## AlGeLaPt (Cmcm), +1% uniaxial strain along [010]
r2SCAN results
N(E) within ~0.2 eV of E_F: 0.580 states/eV per atom
E(ε) − E(0): 0.560 meV per atom
uniaxial stress (+ tensile, − compressive): 0.768 GPa

## hcp Lu, -0.75% uniaxial strain along [11-20]
vdW-DF2 results
N(E) within ~0.2 eV of E_F: 1.797 states/eV per atom
average band velocity magnitude at E_F: 2.804 10⁵ m/s
E(ε) − E(0): 0.458 meV per atom
uniaxial stress (+ tensile, − compressive): -0.571 GPa

## Hf₄NbS₈Te₂ (P3m1), -1% uniaxial strain along [11-20]
r2SCAN+rVV10 results
average strain perpendicular to the loading direction: 0.189 %

## CoRuTa₂ (P4/mmm), at 12 GPa
WC results
N(E) within ~0.4 eV of E_F: 0.909 states/eV per atom
largest local magnetic moment (spin contribution): 1.083 μ_B

## FeIrTiZn (F4̄3m), spins up-up-down-down
PBEsol results
⟨d_NN⟩: 2.569 angstrom

## CoPd₅Pt₂ (I4/mmm), spins alternating (110) planes
r2SCAN results
total magnetic moment per atom: 0.00 μ_B/atom

## InS (P6₃/mmc)
PBEsol+D3(BJ) results
m_e*: 0.16 m_0
experimental value: InS (orthorhombic, Pnnm): electron mass 0.4 m_e

## Ba2Bi2O5 (Ima2), -1.5% biaxial strain in the (001) plane
HSE06 results
calculated electronic band gap: 2.48 eV

## MnPt₂Sn (Fm3̄m)
PBEsol results
E_form: -0.32 eV atom⁻¹

## N (P1̄), at 3 GPa
HSE06+D3(BJ) results
calculated minimum direct band gap: 8.763 eV
experimental value: N2 (Pa-3): optical gap 8.5 eV (film, 6 K, VUV absorption)

## GeIO₆Sc (P312), on the lattice of ScPbIO6
PBEsol results
remark: doubtful: two programs disagree under PBEsol
calculated electronic band gap: 1.15 eV

## NbS₄Se₂Sn₂ (P3m1), on the lattice of NbMo2S4Se2
vdW-DF2 results
calculated electronic band gap: 0.00 eV

## BCo₆PbSn (P4₂/mmc)
PBEsol results
V/N: 11.8 Å³ per atom

## MnRu (Pm3̄m), on the lattice of MnFe
r2SCAN results
total magnetic moment per atom: 1.55 μ_B/atom

## BeHg₃STe₃ (R3m)
r2SCAN results
remark: without LO-TO splitting
highest optical phonon frequency at Γ: 459 cm⁻¹

## O₁₀PSb₂Ta (Fmmm), at 8 GPa
LDA results
V/N: 10.8 Å³ per atom

## AgAu₃In₃Sb₂ (I4̄m2), -3% biaxial strain in the (110) plane, other dimensions held
LDA results
N(E) within ~0.2 eV of E_F: 0.261 states/eV per atom

## BaBi₂Li₄ (R3̄m)
PBEsol results
E_form: -0.70 eV atom⁻¹

## CuO (R3m), +2.4% biaxial strain in the (0001) plane
PBEsol results
V/N: 11.3 Å³ per atom
experimental value: unstrained CuO (C2/c): volume 10.13 Å³/atom (diffraction)

## Ag₃Ni (P4/nmm)
WC results
N(E) within ~0.2 eV of E_F: 0.603 states/eV per atom
spin polarisation in the vicinity of the Fermi level: -38.07 %
largest local magnetic moment (spin contribution): 0.429 μ_B

## TaNbB4 (Immm)
RPA@r2SCAN results
energy difference ΔE with respect to the P6/mmm ordered configuration: -3.016 meV per atom

## Au₄FeMnPd₃ (P1̄), P-1 order with 100% unlike pairs
PBEsol results
N(E) within ~0.4 eV of E_F: 0.567 states/eV per atom
spin polarisation in the vicinity of the Fermi level: -43.38 %
largest local magnetic moment (spin contribution): 3.942 μ_B
energy difference ΔE with respect to the Cm ordered configuration: -0.731 meV per atom

## HfO₂TiZr₂ (P1), at 4.5 GPa
WC results
calculated electronic band gap: 0.00 eV

## Ba3SSe2 (P-3m1), +1% biaxial strain in the (11-20) plane
LDA results
E(ε) − E(0): 1.532 meV per atom
direction-averaged in-plane stress σ_ip (positive for tension): 0.826 GPa

## Bi₃La₄Te (P2/c), -0.5% biaxial strain in the (100) plane
PBEsol results
V/N: 34.5 Å³ per atom

## CCaRu (P4/nmm)
r2SCAN results
V/N: 19.1 Å³ per atom

## AgAs₂Na₅S₈ (Pm), -1.5% uniaxial strain along [010]
r2SCAN+D3(BJ) results
calculated electronic band gap: 2.11 eV

## Co₂NiPtSi₂ (P4̄m2)
PET-OMat-S (machine-learned potential) results
remark: without LO-TO splitting
highest optical phonon frequency at Γ: 412 cm⁻¹

## V6RhGa (Pm-3), -0.75% biaxial strain in the (110) plane
r2SCAN results
N(E) within ~0.2 eV of E_F: 0.966 states/eV per atom
E(ε) − E(0): 1.728 meV per atom
direction-averaged in-plane stress σ_ip (positive for tension): -2.685 GPa

## AsCaGaO (P6₃mc)
r2SCAN+D4 results
m_e*: 0.29 m_0

## Sn2C (Fm-3m)
WC results
V/N: 20.4 Å³ per atom

## KSbF6 (Fm-3m), +1.5% uniaxial strain along [001]
PBEsol results
crystal density: 2.433 g/cm3
⟨d_NN⟩: 1.995 angstrom
shortest center-to-vertex distance in the F coordination polyhedron: 1.907 angstrom
largest F–ligand distance in the first coordination shell: 1.908 angstrom
average strain perpendicular to the loading direction: -0.103 %
experimental value: unstrained KSbF6 (cubic, Ia-3): density 3.457 g/cm³